Calculated properties

- dichlorodifluoromethane (Fdd2, No. 43), under an applied pressure of 6 GPa: r²SCAN+D3(BJ) (remark: without LO-TO splitting) ω_max(Γ) 1125 1/cm
- ε-indium sulfide, shear strain of +3% between the [0001] and [1-100] directions: DFT (PBEsol) (remark: without LO-TO splitting) ω_max(Γ) 341 1/cm [experimental value: unstrained In2S3 (beta, I41/amd): highest zone-centre phonon = 368 cm⁻¹ (300 K, Raman)]
- Ruddlesden–Popper Sr3Ti2O7, biaxial ε∥ = -1.6%, (001) plane: DFT (r2SCAN) (remark: without LO-TO splitting) ω_max(Γ) 671 1/cm
- In4PAs2Sb (P-42m, No. 111): PET-OMAD-S (machine-learned potential) (remark: without LO-TO splitting) ω_max(Γ) 286 1/cm